Simulation summary

TbCuAsH in P4/nmm / DFT-r2SCAN / atomic volume: 14.7 A^3/atom
ErFe8Al4 in I4/mmm, tetragonal / DFT-r2SCAN (remark: 4f moments left out) / maximum local magnetic moment: 2.83 μB / spontaneous magnetization: 1.22 T / absolute value of the spin polarization at E_F: 27 % / lowest energy among non-FM spin configurations, referenced to FM: 86 meV per magnetic atom
chalcopyrite ZnSnP2 in I-42d, gap: HSE06, wavelength: 589, thickness: 500 / an independent-particle absorption spectrum (r2SCAN+rVV10, shifted to HSE06's gap) / calculated energy of the absorption threshold above the fundamental gap: 0.04 eV / refractive index at a wavelength of 589 nm: 3.66 / Δn at 589 nm: 0.031
rhombohedral Lu6MoO12 / DFT-HSE06 / calculated E_gap: 3.64 eV
Mn3Pd7 in Cmmm, orthorhombic / r2SCAN+rVV10 / average interband ε_2 from 800 to 2500 nm: 41.8 / average C_abs/V of a small sphere in water (λ = 700–1350 nm): 4.8 μm² per μm³ / average C_abs/V of a small sphere in water (λ = 400–700 nm): 13.6 μm² per μm³
luzonite Cu3AsS4 / DFT-r2SCAN / net magnetic moment μ: 0.00 Bohr magnetons per atom
PrPd2Sn4(010) surface in Cmcm, orthorhombic / r2SCAN+rVV10 / surface energy γ: 1.16 J/m^2
Ba2BiInSe5 in Cmc21 / derived from perturbation theory for the dielectric response (r2SCAN) / maximum principal refractive index n_max: 2.88 / average transverse effective charge of indium: 2.77 e
TlI-type SnS / HSE06, on the structure from r2SCAN+rVV10 / ε_∞ (HSE06): 15.38 [observed: SnS (Pnma): electronic permittivity = 19 (single crystal, along b, 300 K, oscillator fit to polarised far-infrared reflectivity)]
TaRuSb in F-43m, cubic / DFT-r2SCAN / r2SCAN phonon thermal conductivity in the a direction at 300 K from Boltzmann transport theory: 22.42 W/m·K / κ_ph(300 K) parallel to b from the Peierls–Boltzmann equation at the r²SCAN level: 22.42 W/m·K / c-axis κ_lat at 300 K from first-principles Boltzmann transport (r²SCAN): 22.42 W/m·K / Λ at κ_cum/κ_L = 0.5 (r2SCAN phonon BTE, 300 K): 55.4 nm / average LTC at 300 K excluding isotope scattering, from r2SCAN Boltzmann transport calculations: 22.75 W/m·K / four-phonon contribution to the total scattering rate of heat-carrying phonons at 300 K (BTE, r2SCAN): 2.6 %
Ni2CuSi4 in R-3m, rhombohedral / DFT-r2SCAN / mass density: 5.28 g/cm^3 / signed distance to the hull of all other phases (positive above): 31 meV atom⁻¹ / cohesive energy per atom: 4.83 eV atom⁻¹ / DOS(E_F): 0.23 per eV per atom
CaGaTi(PO4)3 in R3c, rhombohedral, temperature: 300 / Boltzmann equation in r2SCAN+U / isotropically averaged lattice contribution to the thermal conductivity at 300 K (DFT+U, r2SCAN functional): 1.81 W/m·K / lowest directional κ_L at 300 K (r2SCAN+U, phonon BTE): 1.70 W/m·K / κ_L,max/κ_L,min at 300 K from the r²SCAN+U phonon BTE: 1.10 / mean relative phonon linewidth at 300 K (BTE, r2SCAN+U): 4.57 % / κ_C/(κ_P + κ_C) at T = 300 K (r2SCAN+U phonon BTE): 44.49 %
ordered Sr0.5Ca0.5P in P-62m, hexagonal / perturbation theory (r2SCAN) / ε_inf specified in the AMSET settings: 6.8
α-SrSiO3 in C2/c, monoclinic / DFT-HSE06 / maximum directional lattice thermal conductivity κ_lat at T = 300 K with the HSE06 hybrid functional: 2.89 W/m·K
Fe3Se4S2 in Pm, monoclinic / DFT-r2SCAN / heat of formation: -0.34 eV atom⁻¹
Nb6GaSn in Pm-3, cubic / r2SCAN+rVV10 / plasma frequency along the a axis: 3.74 eV / unscreened plasma frequency along b: 3.74 eV / plasma frequency ω_p along c: 3.74 eV / largest principal plasma frequency: 3.74 eV